First-principles data

formula  symmetry  system  method  remark  result  experimental value
ordered In0.5Ga0.375Al0.125N  Pm  +2% isotropic strain within the (001) plane  GFN1-xTB (tight binding)  -  volume 15 Å³ per atom  -
BaSe3  P-421m  +2.25% biaxial strain in the (001) plane, other dimensions held  GGA-PBEsol  -  lowest optical phonon at the zone centre (negative if imaginary) 52.51 cm⁻¹  -
ordered SnS0.5Se0.5  R-3m  in the Ge2SSe lattice  HSEsol  doubtful: the step to a band edge, which was taken from another method's bands, may not hold here  calculated band gap 0.2 eV  -
beta-silicon nitride  -  starting from the P63 structure  PET-MAD-S 1.6 (machine-learned potential)  -  volume 10 Å³ per atom  volume 10.40 Å³/atom (295 K, diffraction)
La2Fe2In  P4/mbm  -  GGA-PBE  -  lattice constant a 7.378 Å; lattice constant c 4.306 Å  -
WCoPtNi  Pmmm  -0.8% isotropic strain within the (001) plane  GGA-PBEsol  -  volume 13 Å³ per atom  -
ordered Cd0.5Zn0.5S0.5Se0.5  Pmm2  -  GLLB-SC  -  mean electron effective mass 0.14 electron masses  -
wurtzite Si0.5Ge0.5  -  [1-100] axis strained uniaxially by -0.75%  PW91  without LO-TO splitting  highest zone-center phonon frequency 402 cm⁻¹  Si0.5Ge0.5 (diamond-type random alloy, Fd-3m): highest zone-centre phonon 490 cm⁻¹ (film, 300 K, Raman scattering)
MgCuZnO3  P3m1  on the lattice of MgCdZnO3  GGA-PBEsol  -  net magnetic moment 0.1 μB per atom  -
PdPtTe2  P-3m1  -  GGA-PBE  -  volume 22 Å³ per atom  -
WMoS3Se  P3m1  +2% biaxial strain in the (0001) plane  PBE0@PBE  -  calculated band gap 1.7 eV  -
ordered Sn0.5Ge0.5Te  Pmn21  -  r2SCAN+rVV10  -  volume 30 Å³ per atom  -
ordered PbCl0.4Br1.6  P4/n  -  r²SCAN  doubtful  hole mass (harmonic mean over directions) 1.305 m_e  -
KYSn2O6  P4/mmm  -  MACE-MPA-0 (machine-learned potential)  -  volume 13 Å³ per atom  -
α-tin  Fd-3m  -  MACE-MPA-0 (machine-learned potential)  -  volume 36 Å³ per atom  volume 34.19 Å³/atom (diffraction)
LaHg3  Pm-3m  -  PET-OMAD-S (machine-learned potential)  without LO-TO splitting  highest zone-center phonon frequency 102 cm⁻¹  -